Formula, Space group, System, Theory, Remark, Result, expt.
orthorhombic ordered Mg0.5Zn0.5Se0.5S0.5, I212121, -, r2SCANh, -, cell volume per atom 22.7 A^3/atom, -
tetragonal FeCsP, P4/nmm, transition: Néel, PBE force theorem, -, Curie–Weiss temperature from the magnetic force theorem -996 K, -
hexagonal VMnCsO4, P63, -, r2SCAN+U, -, maximum magnetic moment on an individual atom 3.97 μB; saturation magnetization 0.00 T; energy of the lowest non-ferromagnetic order relative to the ferromagnetic state -6 meV per magnetic atom, -
NiFeVO4, Imma, -, HSE06, -, theoretical band gap Eg 2.21 eV, -
orthorhombic CuCeCsTe3, Cmcm, -, PBE, -, mass density 5.38 g/cm^3; energy above the convex hull of competing phases -59 meV/atom; crystal binding energy relative to isolated atoms 3.65 eV atom⁻¹, -
Cu2HfS3, P31m, -, PBE, -, mass density 6.11 g/cm^3; energy above the convex hull of competing phases -7 meV/atom; crystal binding energy relative to isolated atoms 4.64 eV atom⁻¹, -
orthorhombic Co2TaHf2Si3, Cmcm, -, PBE, -, net spin moment 0.00 Bohr magnetons per atom, -
monoclinic VH2P3O10, P21/c, -, r2SCAN+U, the magnetic order is undecided, net spin moment 0.12 Bohr magnetons per atom, -
Ca2Fe3O8, C2, temperature: 800, PET-OMat, -, "mean CLTE, 300 K to 800 K (MD, universal potential) 13.9 ×10⁻⁶ K⁻¹", -
1T-titanium disulfide, -, -, DD-r2SCANH, -, theoretical band gap Eg 0.44 eV, band gap 0.17 eV (1T)
trigonal AlFeMn, P3m1, -, r2SCAN, -, formation energy -0.20 eV atom⁻¹, -
hexagonal Gd3Si5B, P-62m, -, PBE, -, formation energy -0.58 eV atom⁻¹, -
FeSbAs, Pmn21, -, r2SCAN, -, maximum magnetic moment on an individual atom 2.05 μB; saturation magnetization 0.10 T; spin polarization ratio at the Fermi energy (absolute value) 22 %; energy of the lowest non-ferromagnetic order relative to the ferromagnetic state -23.8 meV per magnetic atom, -
1T-manganese dioxide, -, -, r2SCAN+rVV10, -, formation energy -1.99 eV atom⁻¹, MnO2 (phase not stated): formation enthalpy -520.1 kJ/mol (298 K)
trigonal TiFeCsO4, P321, -, r2SCAN+U, -, theoretical band gap Eg 2.82 eV, -
beta-gadolinium dihydride, -, -, PBE, -, cell volume per atom 12.4 A^3/atom, volume 12.43 Å³/atom (diffraction)